LDA run on willemite-II trisilicon tetranitride (remark: doubtful: it includes the strain energy of another functional's geometry) finished: heat of formation = -1.4 eV atom⁻¹ [measured: Si3N4 (P63): formation enthalpy -828 kJ/mol, or -1.226 eV/atom (powder, 298.15 K, fluorine combustion calorimetry)]
MACE-MPA-0 (machine-learned potential) run on GaRuLa₂O₆ (P4/mmm, #123) finished: volume per atom = 12 Å³/atom
PBEsol run on ZrHf₂Mg (Pmm2, #25) finished: a = 3.094 Å, lattice parameter b = 15.20 Å, c lattice constant = 5.474 Å, ρ = 9.144 g/cm³, average nearest-neighbour interatomic distance = 3.068 Å
HSE06@PBE run on ordered InGa₀.₅Al₀.₅O₃ (P6̄m2, #187), [0001], [112̄0] shear strain component = +4.5% finished: calculated smallest valence-to-conduction band gap at the same k-point = 3.418 eV
PBE run on Sb2TiAlO6 (Pmm2), at 7.5 GPa finished: DOS within ~0.2 eV of E_F = 0.270 states/eV per atom, spin polarization near the Fermi level = 33.45 %, highest spin magnetic moment among all atomic sites = 0.287 μ_B
PET-OMat-S (machine-learned potential) run on W₂VCN₂ (P3m1, #156) finished: single-crystal elastic constant C44 = 163.8 GPa, Poisson's ratio (Voigt–Reuss–Hill average) = 0.254, speed of sound (longitudinal, polycrystalline) = 6.918 km s⁻¹, polycrystalline transverse sound velocity = 3.974 km s⁻¹, elastic Debye temperature θ_D = 610.7 K
PBEsol run on PbZnMn₆C₂ (P4/mmm, #123), lattice fixed to that of Mn₆ZnGaC₂ finished: average nearest-neighbour interatomic distance = 2.039 Å, avg. NN distance at the Pb site (12 neighbors) = 2.719 Å
rVV10 run on GeBi₃InTe₇ (P3m1, #156) finished: calculated smallest valence-to-conduction band gap at the same k-point = 0.508 eV
r2SCAN run on FeCaF₅ (P2₁/c, #14) finished: net magnetic moment μ = 0.0 μ_B/atom
PBE0@PBE run on α-dilithium oxide, +3.6% biaxial strain in (001), no Poisson relaxation finished: calculated smallest valence-to-conduction band gap at the same k-point = 6.984 eV
PBE run on lithium hexafluorohafnate (P3̄1m, #162) finished: lowest zone-center optical phonon frequency (negative if imaginary) = 162.1 cm-1, mean electronic dielectric constant ε_∞ = 2.264, n_avg (long-wavelength limit, mean over directions) = 1.505, Δn (n_e − n_o) = 0.009
PBE+U run on EuNi3Ge2 (P6/mmm) finished: a = 5.453 Å, c lattice constant = 3.700 Å
r2SCAN run on CoSiO3 (R-3) finished: highest spin magnetic moment among all atomic sites = 2.680 μ_B
r²SCAN+D3(BJ) run on Al₂Li₃ (R3̄m, #166), +3.6% biaxial strain in (112̄0), no Poisson relaxation finished: DOS within ~0.2 eV of E_F = 0.189 states/eV per atom
PBE run on CuSnO₂, 2D sheet finished: heat of formation = -0.8 eV atom⁻¹
MACE-MPA-0 (machine-learned potential) run on In2Ga3Sb5 (R3m) finished: single-crystal elastic constant C44 = 18.45 GPa, Poisson's ratio (Voigt–Reuss–Hill average) = 0.295, Vickers hardness (empirical model) = 3.237 GPa, speed of sound (longitudinal, polycrystalline) = 3.703 km s⁻¹, polycrystalline transverse sound velocity = 1.995 km s⁻¹, elastic Debye temperature θ_D = 208.2 K